Experimentally, unstrained Se (P3121) has a = 4.366, c = 4.954 Å (powder, X-ray diffraction reference card). Experimentally, unstrained Se (gray (metallic), hexagonal, P3121) has a density of 4.81 g/cm³ (293 K). gray elemental selenium (+3% (0001) biaxial strain) was studied in r2SCAN+D3(BJ), where its unit-cell parameter c equals 4.962 Å, its mass per unit volume equals 4.614 g/cm^3, its mean nearest-neighbour (NN) spacing equals 2.374 Å, its shortest bond length from Se to its first coordination sphere equals 2.374 Å, its longest Se–neighbour distance in the first coordination sphere equals 2.374 Å and its strain component in the direction normal to (0001) equals -1.207 %.
SnSi₄C₅ (#160) (+2.4% (101̄0) biaxial strain) was studied in DFT (LDA), where its unit-cell parameter c equals 39.93 Å, its mass per unit volume equals 4.138 g/cm^3, its mean nearest-neighbour (NN) spacing equals 1.923 Å, its shortest bond length from C to its first coordination sphere equals 1.867 Å, its longest C–neighbour distance in the first coordination sphere equals 2.065 Å and its strain component in the direction normal to (101̄0) equals -0.888 %.
BaLi₂ (#191) was studied in DFT (r2SCAN) (remark: doubtful), where its unit-cell parameter c equals 4.500 Å.
Within DFT-PBE, VMo₂TaC₄ (#160) (-1.5% (101̄0) biaxial strain) is found to have a unit-cell parameter c of 29.49 Å, a mass per unit volume of 9.677 g/cm^3, a mean nearest-neighbour (NN) spacing of 2.136 Å, a shortest bond length from C to its first coordination sphere of 2.071 Å, a longest C–neighbour distance in the first coordination sphere of 2.236 Å and a strain component in the direction normal to (101̄0) of 1.139 %.
BaCrSb2 (I4/mmm) (+1.2% uniaxial strain along [100]) was studied in DFT-PBE, where its unit-cell parameter c equals 24.88 Å, its mass per unit volume equals 5.917 g/cm^3, its mean nearest-neighbour (NN) spacing equals 3.042 Å, its shortest bond length from Sb to its first coordination sphere equals 2.744 Å, its longest Sb–neighbour distance in the first coordination sphere equals 3.125 Å and its average lateral strain equals -0.404 %.
As measured, unstrained PtSn (NiAs type, P63/mmc) has a = 4.1, c = 5.42 Å. As measured, unstrained PtSn (niggliite, nickeline group, P63/mmc) has a density of 13.18 g/cm³. Within DFT-PBEsol, NiAs-type PtSn (-2% uniaxial deformation along [112̄0]) is found to have a unit-cell parameter c of 5.450 Å, a mass per unit volume of 13.06 g/cm^3, a mean nearest-neighbour (NN) spacing of 2.731 Å, a shortest bond length from Sn to its first coordination sphere of 2.737 Å, a longest Sn–neighbour distance in the first coordination sphere of 2.740 Å and an average lateral strain of 0.774 %.
Ga₃AlAs₃Sb (#156) (-2.4% (101̄0) biaxial strain) was studied in DFT-PBEsol, where its unit-cell parameter c equals 13.15 Å, its mass per unit volume equals 5.139 g/cm^3, its mean nearest-neighbour (NN) spacing equals 2.448 Å, its shortest bond length from Ga to its first coordination sphere equals 2.428 Å, its longest Ga–neighbour distance in the first coordination sphere equals 2.598 Å and its strain component in the direction normal to (101̄0) equals 1.692 %.
Within DFT (r2SCAN), SiGa (#186) (remark: doubtful) is found to have a unit-cell parameter c of 7.098 Å.
Ga₂BAs₃ (#156) (+3.6% (101̄0) biaxial strain) was studied in DFT-PBE, where its unit-cell parameter c equals 9.907 Å, its mass per unit volume equals 4.788 g/cm^3, its mean nearest-neighbour (NN) spacing equals 2.307 Å, its shortest bond length from As to its first coordination sphere equals 2.121 Å, its longest As–neighbour distance in the first coordination sphere equals 2.574 Å and its strain component in the direction normal to (101̄0) equals -1.921 %.
Ti₄NbN₅ (#166) (-0.75% uniaxial deformation along [112̄0]) was studied in DFT-PBE, where its unit-cell parameter c equals 37.43 Å, its mass per unit volume equals 6.012 g/cm^3, its mean nearest-neighbour (NN) spacing equals 2.126 Å, its shortest bond length from Ti to its first coordination sphere equals 2.110 Å, its longest Ti–neighbour distance in the first coordination sphere equals 2.133 Å and its average lateral strain equals 0.193 %.
AuAlSe2 (P3m1) was studied in DFT-PBEsol (remark: doubtful), where its unit-cell parameter c equals 6.695 Å.
TaWO4 (P-421m) (+3% uniaxial strain along [100]) was studied in DFT (r2SCAN), where its unit-cell parameter c equals 5.666 Å, its mass per unit volume equals 10.24 g/cm^3, its mean nearest-neighbour (NN) spacing equals 2.004 Å, its shortest bond length from O to its first coordination sphere equals 1.952 Å, its longest O–neighbour distance in the first coordination sphere equals 2.107 Å and its average lateral strain equals -1.219 %.